Computed values

1. ScCu3Ga2O6 (space group No. 164): PET-MAD-S 1.6 (machine-learned potential) (remark: without LO-TO splitting) highest-frequency Γ mode without LO–TO splitting 749 cm-1
2. AlPTeSe3 (space group P1): r²SCAN+D3(BJ) (remark: without LO-TO splitting) highest-frequency Γ mode without LO–TO splitting 417 cm-1
3. Rb4HCl2Br (space group P2/m): DFT-r2SCAN (remark: without LO-TO splitting) highest-frequency Γ mode without LO–TO splitting 446 cm-1
4. V2InN (space group No. 194): DFT-PBEsol (remark: without LO-TO splitting) highest-frequency Γ mode without LO–TO splitting 629 cm-1
5. TaPt (space group No. 51), under uniaxial strain of -2% in the [001] direction: DFT-HSE06 (remark: without LO-TO splitting) highest-frequency Γ mode without LO–TO splitting 179 cm-1
6. GaAlSSe2 (space group Cc), -1.5% biaxial strain in the (001) plane: PET-MAD-S 1.6 (machine-learned potential) (remark: without LO-TO splitting) highest-frequency Γ mode without LO–TO splitting 484 cm-1
7. CsRhTe2 (space group No. 166): DFT-r2SCAN (remark: without LO-TO splitting) highest-frequency Γ mode without LO–TO splitting 191 cm-1
8. HfSnGe2O8 (space group No. 8): SevenNet-0+D3(BJ) (machine-learned potential) (remark: without LO-TO splitting) highest-frequency Γ mode without LO–TO splitting 779 cm-1
9. indium disilicate (space group No. 12), under uniaxial strain of -2% in the [001] direction: DFT-PBEsol (remark: without LO-TO splitting) highest-frequency Γ mode without LO–TO splitting 1131 cm-1 [observed: unstrained In2Si2O7 (C2/m): highest zone-centre phonon = 1175 cm⁻¹ (infrared spectroscopy)]
10. zinc-blende indium antimonide (space group No. 216), P = 2 GPa: DFT-PBEsol (remark: without LO-TO splitting) highest-frequency Γ mode without LO–TO splitting 183 cm-1 [observed: InSb (zincblende, F-43m) at ambient pressure: highest zone-centre phonon = 179.6 cm⁻¹ (300 K, polarized micro-Raman)]
11. Ag2Ga2S3Te (space group No. 5), -0.75% biaxial strain parallel to (010): revPBE0 (remark: without LO-TO splitting) highest-frequency Γ mode without LO–TO splitting 346 cm-1
12. NaCl-type gallium nitride, -2% biaxial strain parallel to (111): DFT-PBEsol (remark: without LO-TO splitting) highest-frequency Γ mode without LO–TO splitting 286 cm-1 [observed: unstrained GaN (F-43m): highest zone-centre phonon = 552 cm⁻¹]
13. GeSnS2 (space group Amm2): rVV10 (remark: without LO-TO splitting) highest-frequency Γ mode without LO–TO splitting 278 cm-1
14. magnesium gallium selenide (space group No. 111): DFT-PBEsol (remark: without LO-TO splitting) highest-frequency Γ mode without LO–TO splitting 300 cm-1
15. CoCrF6 (space group No. 148), using the CoWF6 cell parameters: PET-OMat-S (machine-learned potential) (remark: without LO-TO splitting) highest-frequency Γ mode without LO–TO splitting 663 cm-1
16. magnesium sulfide (space group No. 136): DFT-PBEsol (remark: without LO-TO splitting) highest-frequency Γ mode without LO–TO splitting 365 cm-1 [observed: MgS (Fm-3m): highest zone-centre phonon = 240 cm⁻¹ (infrared spectroscopy)]
17. BaSr2CaTe4 (space group No. 10): PET-MAD-S 1.6+D3(BJ) (machine-learned potential) (remark: without LO-TO splitting) highest-frequency Γ mode without LO–TO splitting 175 cm-1
18. TiNbMoPt (space group No. 216): SevenNet-l3i5 (machine-learned potential) (remark: without LO-TO splitting) highest-frequency Γ mode without LO–TO splitting 213 cm-1
19. WV3C4 (space group Amm2), on the lattice of WSi3C4: PET-OMAD-S (machine-learned potential) (remark: without LO-TO splitting) highest-frequency Γ mode without LO–TO splitting 736 cm-1
20. Sn7Se5Te2 (space group No. 166), using the Pb7Se5Te2 cell parameters: DFT-r2SCAN (remark: without LO-TO splitting) highest-frequency Γ mode without LO–TO splitting 137 cm-1
21. KBr2 (space group No. 166): r²SCAN+D3(BJ)-ATM (remark: without LO-TO splitting) highest-frequency Γ mode without LO–TO splitting 224 cm-1
22. AlGeTe2 (space group No. 166): MACE-MPA-0 (machine-learned potential) (remark: without LO-TO splitting) highest-frequency Γ mode without LO–TO splitting 204 cm-1
23. chalcopyrite copper indium diselenide: DFT-PBEsol (remark: without LO-TO splitting) highest-frequency Γ mode without LO–TO splitting 211 cm-1 [observed: highest zone-centre phonon = 212 cm⁻¹ (unpolarised far-infrared reflectivity)]
24. Ba3S2Te (space group No. 164): PET-OMAD-S+D3(BJ) (machine-learned potential) (remark: without LO-TO splitting) highest-frequency Γ mode without LO–TO splitting 224 cm-1